Computed values

InGaO$_{3}$ II by r2SCAN meta-GGA → density 6.71 g/cm3, formation energy with respect to competing phases -2 meV per atom, atomisation energy per atom 4.72 eV/atom
Pt$_{29}$Sb$_{3}$ [Pm$\bar{3}$m, no. 221], non-spin-polarized by r2SCAN meta-GGA → density 19.85 g/cm3, atomisation energy per atom 5.45 eV/atom, density of states at the Fermi level 1.312 per eV per atom
Sr$_{3}$Sn$_{2}$Se$_{7}$(10$\bar{2}$) slab [P2$_{1}$/c, no. 14] by r²SCAN+rVV10 (remark: perhaps lowered by a distortion) → surface energy γ 0.47 J m⁻²
MgIn$_{2}$Te$_{4}$ (magnesium indium telluride) [I$\bar{4}$, no. 82], (103) surface by r2SCAN meta-GGA → surface energy γ 0.41 J m⁻²
ZrSe$_{3}$ (zirconium triselenide) [P2$_{1}$/m, no. 11] by HSE06+D3 → net magnetization 0.00 μ_B/atom
calcium ferrite-type CaAl2O4 [Pnma] by r²SCAN, with faces that a learned potential relaxed and DFT didn't → 5 nm particle formation energy from slabs optimized with a machine learning potential rather than DFT -3.169 eV/atom
LiHf3N4 [I4/mmm] by r²SCAN+rVV10 → density 11.24 g/cm3, formation energy with respect to competing phases 11 meV per atom, atomisation energy per atom 6.99 eV/atom, density of states at the Fermi level 0.13 per eV per atom
La$_{3}$Au$_{3}$Sb$_{4}$(211) slab [I$\bar{4}$3d, no. 220] by r2SCAN meta-GGA → surface energy γ 0.90 J m⁻²
LiPdGa$_{2}$ [Fm$\bar{3}$m, no. 225] by r2SCAN meta-GGA → net magnetization 0.00 μ_B/atom
anti-K2NiF4-type Ca$_{4}$Bi$_{2}$O, neutral Ca vacancy (V$_{\mathrm{Ca}}$), μ_Ca at the Ca-rich limit by r2SCAN meta-GGA → formation energy 3.10 eV
CaTiMo(PO$_{4}$)$_{3}$ [R3c, no. 161] by r²SCAN+U → E$_{form}$ -2.77 eV/atom
Cu2MnGeTe4 [I-42m] by r²SCAN+rVV10 → volume 27.4 A^3/atom
Y$_{2}$NiGaSn$_{5}$ [Amm2, no. 38] by r2SCAN meta-GGA → K$_{0}$ 72 GPa
AgMg2AlSe4 [Pmn21] by an optimally tuned hybrid with spin-orbit coupling → computed band gap E$_{g}$ 3.80 eV
ScV$_{2}$Ga$_{4}$ [I4/mmm, no. 139] by r2SCAN meta-GGA → maximum local moment m$_{max}$ 1.57 Bohr magnetons, magnetisation μ$_{0M}$ 0.00 T, abs((N_↑ − N_↓)/(N_↑ + N_↓)) at E$_{F}$ 0.00 %, energy change from FM to the most stable non-FM ordering -115 meV per magnetic atom
Ba2La2Se5 [Cmcm] by the study of doping limits (r²SCAN+rVV10, against HSE06's band edges) → p-type doping limit above the VBM 1.11 eV, upper limit of the Fermi level under n-type doping, measured down from the CBM -0.651 eV
SmAgAs$_{2}$(410) slab [Pnma, no. 62] by r2SCAN meta-GGA → r2SCAN E$_{ads}$(CO$_{2}$, molecular) -1.00 eV
spinel cadmium indate [Fd$\bar{3}$m, no. 227] by DD-RSH-CAM with spin-orbit coupling → computed DD-RSH-CAM minimum direct gap minus fundamental gap 0.09 eV
LiSbTeO6 [R3] by r2SCAN meta-GGA → density 5.92 g/cm3, formation energy with respect to competing phases 14 meV per atom, atomisation energy per atom 4.04 eV/atom
Ca$_{2}$PdAl$_{3}$ [Cm, no. 8] by r2SCAN meta-GGA → E$_{form}$ -0.53 eV/atom
Y$_{3}$CoAl$_{3}$ [Imm2, no. 44] by r2SCAN meta-GGA → weighted surface energy γ̄ (Wulff shape) 1.147 J m⁻², Wulff area fraction of the main facet family 28 %, equilibrium morphology flatness 1.19, elongation of the Wulff polyhedron 1.13, particle sphericity from the Wulff construction 0.92, nanoparticle formation energy (size 5 nm) -0.170 eV/atom
Li$_{4}$Mn$_{3}$Fe$_{3}$Nb$_{2}$O$_{16}$(120) slab [P1, no. 1] by r2SCAN meta-GGA → r2SCAN E$_{ads}$(CH$_{4}$, molecular) -0.15 eV
TbCu3Te3 [Pnnm] by r2SCAN meta-GGA → volume 24.1 A^3/atom
InTe [P63/mmc] by r²SCAN+rVV10 → computed band gap E$_{g}$ 0.67 eV [experiment: InTe (P63/mmc): band gap = 2.1 eV (film, 1 layer, scanning tunnelling spectroscopy)]
Ca$_{12}$Ga$_{14}$O$_{33}$ [I$\bar{4}$, no. 82] by HSE06 hybrid DFT → computed band gap E$_{g}$ 2.78 eV
Y2OS2 [P21/c] by r²SCAN+D4 → modulus of elasticity in shear 48 GPa, Young's modulus (Y) 123 GPa
LaIr$_{2}$B$_{2}$C [I4/mmm, no. 139] by r2SCAN meta-GGA → net magnetization 0.00 μ_B/atom
Al$_{2}$SeO$_{6}$ [Pnnm, no. 58] by HSE06 hybrid DFT → computed minimum direct band gap 4.82 eV
KPd6Se2 [P4/mmm] by r2SCAN meta-GGA → modulus of elasticity in shear 22 GPa, Young's modulus (Y) 60 GPa
TlSmS2 [R-3m] by r²SCAN+rVV10 (remark: 4f moments left out) → net magnetization 0.00 μ_B/atom
defect chalcopyrite zinc gallium selenide by r²SCAN+rVV10 → E$_{b}$ (hydrogenic donor) 25.3 meV, donor Bohr radius 29.1 angstrom, static permittivity ε$_{s}$ in the screened Coulomb potential of a point charge 9.8
Ni$_{2}$Al [P$\bar{3}$m1, no. 164] by r2SCAN meta-GGA → net magnetization 0.00 μ_B/atom